Task: estimate the DFT (r2SCAN) result for In1 Nb1 Pd6 in P4/mmm, #123.
Answer: volume 15.7 Å^3/atom

Task: estimate the DFT (r2SCAN) result for the (100) surface plane of Ba3 F16 Mg4 Sr1 in Cm, #8.
Answer: surface energy γ 0.41 J/m^2

Task: estimate the Boltzmann equation in the hybrid HSE06 result for CuCrO2 in R-3m (remark: without scattering by spins).
Answer: max-to-min anisotropy ratio of the phonon thermal conductivity at 300 K from HSE06 BTE calculations 1.17, lattice thermal conductivity along the least conductive direction at 300 K (BTE, HSE06) 77.60 W/m-K and HSE06-BTE ⟨κl⟩ at 300 K 81.97 W/m-K
In experiments on it, the thermal conductivity is 5.5 W/(m K) (polycrystal, 300 K).

Task: estimate the revTPSS result for Ti3PbO in Cmcm.
Answer: E_form -1.11 eV/atom

Task: estimate the DFT (r2SCAN) result for Pb1 Se2 Sn1 in R-3m, #166.
Answer: bulk elastic modulus 52 GPa

Q: What does DFT (r2SCAN) give for the (332) surface plane of C16 Zr2Ni (spin-restricted)?
A: The surface energy γ is 1.92 J/m^2.

Q: What does Meep, on r2SCAN+rVV10 give for As1 Cu1 Se1 in Pnma, #62?
A: The 248 nm extinction ratio as a wire-grid polarizer is 25.6 dB and the wire-grid transmission for the passed polarisation at 248 nm is 47 %.

Q: What does DFT (r2SCAN) give for Al1 Cd1 Sb1 Se1 in R3m, #160?
A: The volume is 29.0 Å^3/atom.